Simulation summary

When MoSnCu6S8 (Pm, no. 6) (+1% biaxial strain in the (001) plane, other dimensions held) is calculated with PET-MAD-S 1.6 (machine-learned potential), the strain-induced change in total energy is 2.023 meV per atom and the average in-plane stress (σxx + σyy)/2 (tensile > 0) is 1.689 GPa.
We ran PBE+U on BiMn2Li2O6 (C2/m, no. 12) and found that its E_f is -1.90 eV atom⁻¹.
When ordered Cd0.75Zn0.25S0.75Se0.25 (R3m, no. 160) (+0.8% biaxial strain in the (10-10) plane) is calculated with Stillinger-Weber (force field), the lowest zone-center optical phonon frequency (negative if imaginary) is 118.8 cm^-1.
We ran PET-OMat-S (machine-learned potential) on rock-salt PbS (+1.5% biaxial strain in the (001) plane) and found that its volume is 27.8 A^3/atom. As measured, unstrained PbS (Fm-3m) has a volume of 25.86 Å³/atom (120 K, diffraction).